Simulation summary

MgInGaHfO6 (space group R3) by DFT (LDA) -> electron band mass 0.34 m_0
CsK2InCl6 (space group R3) by DFT-HSE06 -> volume per atom 35.3 Å3/atom
Rb2In2As2O (space group C2/m) by DFT-PBEsol -> bulk elastic modulus 28 GPa
NaAg2InCl6 (space group R3) by DFT-r2SCAN -> lattice parameter along the a axis 6.809 Å, c lattice constant 18.15 Å, crystal density 3.870 g/cc, mean NN distance 2.581 Å
Nb6InSn (space group Pm-3), -2% [001] uniaxial strain by DFT-PBEsol -> volume per atom 18.1 Å3/atom
lead metatantalate (space group C2/m) by HSEsol -> lowest zone-center optical phonon frequency (negative if imaginary) 42.39 cm⁻¹
Ca4BiTe2Br (space group I4/mmm) by PET-OMat-S (machine-learned potential) -> volume per atom 32.8 Å3/atom
Ti3TaN (space group Pm-3m) by DFT-PBEsol -> bulk elastic modulus 193 GPa
Cd2Fe3Si (space group R-3m), +2.4% (0001) biaxial strain by DFT-HSE06 -> volume per atom 16.0 Å3/atom
CdZn4O5 (space group R3m) by PET-OMAD-S (machine-learned potential) -> elastic tensor component C44 26.37 GPa, Hill-averaged Poisson ratio 0.386, longitudinal wave velocity of the polycrystalline aggregate 5.396 km/s, shear sound speed (polycrystalline) 2.323 km/s, Debye temperature from elastic wave velocities 336.2 K
ordered ZnTe0.75Se0.25 (space group P-43m) by DFT-PBEsol -> bulk elastic modulus 53 GPa
m-lanthanum niobate, +1.2% (001) biaxial strain by PET-OMAD-S (machine-learned potential) -> volume per atom 14.1 Å3/atom; vs expt.: unstrained LaNbO4 (C2/c): volume = 13.95 Å³/atom (diffraction)